Calculated properties

Ga$_{7}$AlAs$_{8}$ (Cm), neutral arsenic-on-gallium antisite defect (site 3 of 7), 48 atoms per supercell, pure elements as reference; PET-OMat-S (machine-learned potential); formation energy E$_{f}$ 1.88 eV
WIr (Cmmm); BEEF-vdW; average volume per atom 15.4 Å3/atom; vs experiment: WIr (Pmma): volume = 14.78 Å³/atom (diffraction)
Sr$_{2}$NiPt$_{5}$Ga$_{8}$ (Cm), middle pair; GAM; near-Fermi-level density of states (DOS, window half-width ≈ 0.4 eV) 0.422 states/eV per atom
Rh$_{3}$CoGa$_{4}$ (P4/mmm); HSE06; magnetic moment 0.15 Bohr magnetons per atom
Ga2Al2PSbAs2 (Pm); HSE06; conduction-band effective mass 0.16 m₀
YAg$_{8}$ (I4/mmm); PET-MAD-S 1.6 (machine-learned potential); bulk elastic modulus 84 GPa
GeSi11 (Fmm2), neutral Si vacancy (site 5 of 8), 36-atom cell, Ge-rich; PBEsol; formation energy E$_{f}$ 3.38 eV
LaPdGa (P$\bar{6}$m2), aluminum atom occupying a gallium lattice site, site fraction 1/12; optB88-vdW; near-Fermi-level density of states (DOS, window half-width ≈ 0.4 eV) 0.768 states/eV per atom